Computed values

## tetragonal LuAu2 (I4/mmm)
r²SCAN0 results
formation energy from the elements: -0.93 eV per atom

## tetragonal Tl6SeI4 (P4/mnc)
r²SCANh results
formation energy from the elements: -0.71 eV per atom
measured: formation enthalpy = -609.7 kJ/mol (298 K, EMF)

## LaNi (Cmcm)
BLYP results
formation energy from the elements: -0.46 eV per atom
measured: formation enthalpy = -49.6 kJ/mol (298 K, high temperature calorimetry)

## orthorhombic SbSBr (Pnma)
revPBE results
remark: it relaxed far from the starting structure
formation energy from the elements: -0.43 eV per atom

## α-ZrSi (Pnma)
GGA-PBE results
formation energy from the elements: -0.94 eV per atom
measured: formation enthalpy = -37 kcal/mol (FeB type, 298 K)

## orthorhombic PbVO3Cl (Pnma)
optB88-vdW results
formation energy from the elements: -2.12 eV per atom

## tetragonal Sr2ZnSn2OS6 (P-421m)
BEEF-vdW results
formation energy from the elements: -1.28 eV per atom

## B2 TiNi
HSE06+D3 results
formation energy from the elements: -0.43 eV per atom
measured: formation enthalpy = -15.9 kcal/mol (CsCl type, 298 K)

## HoIr2 (Fd-3m)
BEEF-vdW results
formation energy from the elements: -0.83 eV per atom

## tetragonal Na3WO4Cl (P4/nmm)
rev-vdW-DF2 results
formation energy from the elements: -2.21 eV per atom

## B2 CsCl
r²SCAN results
formation energy from the elements: -2.25 eV per atom
measured: formation enthalpy = -103.5 kcal/mol, or -2.244 eV/atom (298.15 K)

## δ-YH2
B3LYP results
formation energy from the elements: -0.79 eV per atom
measured: formation enthalpy = -0.7663 eV/atom (cubic, 298 K)

## monoclinic BaGa4Se7 (Pc)
revPBE+D3 results
formation energy from the elements: -0.87 eV per atom

## orthorhombic LaNiC2 (Amm2)
r²SCAN+rVV10 results
formation energy from the elements: -0.36 eV per atom

## rutile ZnF2 (P42/mnm)
r²SCAN0 results
formation energy from the elements: -2.73 eV per atom
measured: formation enthalpy = -764 kJ/mol (tetragonal)

## tetragonal CeC2 (I4/mmm)
r²SCAN results
formation energy from the elements: -0.31 eV per atom
measured: formation enthalpy = -97.1 kJ/mol (tetragonal, 298 K)

## B2 TmCd
SCAN results
formation energy from the elements: -0.41 eV per atom

## orthorhombic LuCoC2 (Amm2)
r²SCAN results
formation energy from the elements: -0.37 eV per atom

## orthorhombic LuNi (Pnma)
GGA-PBEsol results
formation energy from the elements: -0.48 eV per atom
measured: formation enthalpy = -95 kJ/mol, or -0.49 eV per atom (give or take 0.023, by high-temperature direct synthesis calorimetry)

## Yb2Ni12P7 (P-6)
PBE+D3 results
formation energy from the elements: -0.83 eV per atom

## tetragonal CsPb2Br5 (I4/mcm)
r²SCAN0 results
formation energy from the elements: -1.40 eV per atom

## tetragonal Bi2O2Se (I4/mmm)
HSE results
formation energy from the elements: -0.90 eV per atom
measured: formation enthalpy = -437.7 kJ/mol, or -0.9072 eV/atom (298 K, temperature dependence of measured decomposition pressure)

## Ca3WO6 (P21/c)
r²SCAN results
formation energy from the elements: -3.06 eV per atom
measured: formation enthalpy = -2933 kJ/mol (298 K)

## SeO2 (P42/mbc)
B3LYP results
formation energy from the elements: -0.61 eV per atom
measured: formation enthalpy = -225.4 kJ/mol (tetragonal, 298.15 K)

## L10 NbIr
GGA-PBE results
formation energy from the elements: -0.54 eV per atom

## rhombohedral LaIr3 (R-3m)
MS2 results
formation energy from the elements: -0.47 eV per atom

## Ba2ZnWO6 (Fm-3m)
optB86b-vdW results
formation energy from the elements: -2.67 eV per atom

## high-temperature GeS2
BLYP results
remark: it relaxed far from the starting structure
formation energy from the elements: -0.33 eV per atom
measured: formation enthalpy = -125 kJ/mol (at 298 K, by fluorine bomb calorimetry)

## Ca2CuO3 (Immm)
GGA-PBEsol results
formation energy from the elements: -2.26 eV per atom

## B2 LaMg (Pm-3m), on the r2SCAN structure
RPA results
formation energy from the elements: -0.15 eV per atom
measured: formation enthalpy = -24.3 kJ/mol (β-brass type, 292 K)

## A15 Nb3Al (Pm-3n)
PET-OMATPES (a learned potential that was trained on r²SCAN), at its own relaxed structure and not DFT's results
formation energy from the elements: -0.23 eV per atom
measured: formation enthalpy = -77 kJ/mol (powder, 298 K, Knudsen effusion vapour pressure)

## orthorhombic Sm4GaSbS9 (Aea2)
LAK results
formation energy from the elements: -1.79 eV per atom